| formula | space group | system | method | remark | result | lab value |
|---|---|---|---|---|---|---|
| ThRh2Si2(1 0 0) slab | I4/mmm | 6.1 Å thick film | r2SCAN+SOC | - | vacuum work function 4.14 eV | - |
| NiCu2(0 0 1) slab | I4/mmm | 5.3 Å thick film | PBEsol | - | mean nearest-neighbour distance 2.455 Å; z_max − z_min of the slab's atomic positions 3.409 Å; closest atom–atom distance 2.455 Å | - |
| TaNbMo3 | R3m | - | PBE | - | lattice parameter along the a axis 4.538 Å; c-axis lattice parameter 14.02 Å; D_calc 11.20 g/cc; mean nearest-neighbour distance 2.754 Å; closest atom–atom distance 2.745 Å | - |
| ordered WSe1.5Te0.5 | Cm | tantalum replacing tungsten (Ta_{W}) (site 1 of 3), 1 in every 8 substituted | LDA | doubtful: it includes the strain energy of another functional's geometry | energy of substitution -0.79 eV | - |
| ordered Hf0.25Zr0.25Ti0.5O2 | P422 | - | r2SCAN+rVV10 | - | CBM effective mass 3.23 mₑ | - |
| sodium borohydride (NaBH4) | P4_2/nmc | neutral sodium vacancy (V_{Na}), 24-atom simulation cell, with respect to the elemental phases | PBEsol | - | formation energy 4.28 eV | - |
| monoclinic HfO2 | P21/c | - | SevenNet-l3i5 (machine-learned potential) | - | volume 11.7 Å3/atom | volume = 11.53 Å³/atom (diffraction) |
| YTaMo3W | R3m | - | PBEsol | - | D_calc 11.46 g/cc; mean nearest-neighbour distance 2.816 Å; lattice parameter along the a axis 5.324 Å; c-axis lattice parameter 13.13 Å; mean W–neighbor distance (6 nearest neighbors) 2.675 Å; mean Mo–neighbor distance (6 nearest neighbors) 2.666 Å | - |
| ordered SrSe0.25S0.75 | Pm-3m | - | PET-OMAD-S+D3(BJ) (machine-learned potential) | - | volume 26.4 Å3/atom | - |
| CrVP2(0 1 0) slab | Imm2 | 6.3 Å thick film | CHGNet 0.3.0 (machine-learned potential) | - | surface formation energy 1.58 J/m2 | - |
| zinc metasilicate (ZnSiO3) | C2/m | - | PBEsol | - | volume 12.0 Å3/atom | ZnSiO3 (C2/c): volume = 11.05 Å³/atom (diffraction) |
| SbAsP2 | P1 | - | PBE+D3(BJ) | - | lattice parameter along the a axis 3.732 Å; b-axis lattice constant 4.186 Å; c-axis lattice parameter 5.766 Å; D_calc 5.034 g/cc; mean nearest-neighbour distance 2.425 Å; avg. interlayer spacing 5.460 Å | - |
| HfTiSbP | P63mc | (11-20) surface, 7.5 Å film | PBE | - | DOS within ~0.2 eV of EF 0.645 states/eV per atom | - |
| B2AlAsSb2 | P3m1 | neutral interstitial arsenic (As_{i}), 24-atom simulation cell, with respect to the elemental phases | PBE | doubtful: it includes the strain energy of another functional's geometry | formation energy 3.99 eV | - |
| ordered PdPtCd4Mg0.5Zn1.5 | Fmm2 | - | PBE | - | E_form -0.22 eV per atom | - |
| NbVN2(11-20) slab | P3m1 | 4.7 Å thick film | WC | - | theoretical band gap 0.00 eV | - |
| MgCaCl4 | P2/m | - | HSE06@PBE | - | theoretical band gap 6.42 eV | - |
| Sn2GeSeTe2 | P3m1 | - | PBE | - | GH 19.35 GPa; E_VRH 47.94 GPa; elastic modulus C11 75.96 GPa; elastic modulus C12 19.28 GPa | - |
| VNbO4 | P-421m | (100) surface, 9.4 Å film | MACE-MPA-0 (machine-learned potential) | - | surface formation energy 0.92 J/m2 | - |
| Cu6BrCl5 | P31m | - | LDA | - | longitudinal wave velocity of the polycrystalline aggregate 4.143 km/s; polycrystalline transverse sound velocity 1.401 km/s; Debye temperature from elastic constants 179.3 K | - |
| B6P5N | Cm | - | LAK | - | theoretical largest Eg near the Fermi energy 1.743 eV; theoretical HOMO-LUMO gap 1.743 eV | - |
| ordered AlAs0.5Sb0.5(11-20) slab | P3m1 | 6.3 Å thick film | PBE | doubtful: it includes the strain energy of another functional's geometry | surface formation energy 0.53 J/m2 | - |
| SnSb2Te4 | R-3m | sheet, 1 layer | LDA | - | energy of cleavage 0.38 J/m2 | - |
| ordered Sb2S1.5Se1.5 | P2_1/m | - | PBE+D3(BJ) | - | CBM effective mass 0.39 mₑ | - |
| GaBNSb(11-20) slab | P3m1 | 5.2 Å thick film | PBEsol | - | mean nearest-neighbour distance 1.766 Å; z_max − z_min of the slab's atomic positions 4.237 Å; closest atom–atom distance 1.390 Å | - |
| Ge2SiC(11-20) slab | P3m1 | 8.8 Å thick film | r2SCAN+rVV10 | - | electron affinity (EA) 4.68 eV | - |
| ordered Mg0.375Zn0.625O | Cm | gallium replacing zinc (Ga_{Zn}) (site 2 of 4), 1 in every 10 substituted | PET-OMat-S+D3(BJ) (machine-learned potential) | - | energy of substitution 0.13 eV | - |
| ordered PdGe0.25Si0.75 | R3 | tin replacing germanium (Sn_{Ge}), 1 in every 4 substituted | PET-OMAD-S (machine-learned potential) | - | energy of substitution 0.22 eV | - |
| Heusler TaRu2Al | - | - | PET-OMat-S (machine-learned potential) | - | volume 14.8 Å3/atom | - |
| monoclinic GaAlO3(0 0 1) slab | - | 5.5 Å thick film | PBE+D3 | - | electron affinity (EA) 4.94 eV | - |
| rutile vanadium dioxide(1 0 0) slab | - | 11.3 Å thick film | PBE | doubtful: it includes the strain energy of another functional's geometry | surface formation energy 0.57 J/m2 | - |
| strontium disilicide (SrSi2) | - | (001) surface slab, ~8 Å thick, outermost Si replaced by Ga | HSE06 | - | vacuum work function 3.17 eV | - |